AlMg₂NaS₄ (I-42m) by DFT (PBEsol) => average volume per atom 22 Å^3/atom
O₃VZn (Cmcm) by DFT (PBEsol) => average volume per atom 14 Å^3/atom
Ba₃Pd₂Zn₄ (C2/m) by DFT-LDA => average volume per atom 25 Å^3/atom
LaSnZn (I4/mmm) by DFT (PBEsol) (remark: doubtful: it relaxed to a cell whose proportions differ from the given one's by over 8%) => average volume per atom 25 Å^3/atom
CdS (cadmium(II) sulfide) (R3m) by PET-OMAD-S+D3(BJ) (machine-learned potential) => average volume per atom 24 Å^3/atom; vs measured: CdS (F-43m): volume = 24.81 Å³/atom (diffraction)
As₂BaCa (P-6m2) by r2SCAN meta-GGA => average volume per atom 32 Å^3/atom
Hg2Zn3Te5 (I-4m2) by DFT (PBEsol) => average volume per atom 30 Å^3/atom
Al₂AsP (P4/mmm) by SevenNet-0 (machine-learned potential) => average volume per atom 18 Å^3/atom